Computed values

crystal & symmetry & system & method & remark & result & measured \\
\hline
monoclinic GeSiN$_2$O & Cc & - & HSE06@PBE & - & computed band gap 5.42 eV & - \\
CdI2-type FeCl$_2$ & - & initial structure: 1T (octahedral) & DFT-PBE & - & net moment 1.33 μB/atom & FeCl2 (R-3m): saturation moment per atom 1.467 μB (single crystal, in a saturating field, 4.2 K, saturation magnetisation above the metamagnetic transition) \\
orthorhombic NiAuSn$_8$ & C222 & - & MACE-MPA-0 (machine-learned potential) & - & bulk modulus 54 GPa & - \\
trigonal InAlAsSb & P3m1 & uniaxially strained by +1% along [11$\bar{2}$0] & DFT (LDA) & without LO-TO splitting & top optical phonon 303 cm-1 & - \\
TiNbAlC & P-6m2 & +0.5% biaxial strain in the (0001) plane & DFT-PBE & - & density of states within about 0.2 eV of the Fermi level 0.348 states/eV per atom & - \\
orthorhombic Hf$_2$ZrVN$_4$ & Pmm2 & - & MACE-MPA-0 (machine-learned potential) & - & volume 11.3 Å³/atom & - \\
orthorhombic Sr$_3$BaHF$_7$ & Amm2 & - & SevenNet-0 (machine-learned potential) & - & volume 17.7 Å³/atom & - \\
SnBiSbTe$_4$ & - & two-dimensional crystal, in-plane strain: -3%, biaxial & MACE-MPA-0 (machine-learned potential) & - & energy relative to the unstrained cell 11.46 meV/atom; mean in-plane stress, positive in tension -2.671 N/m & - \\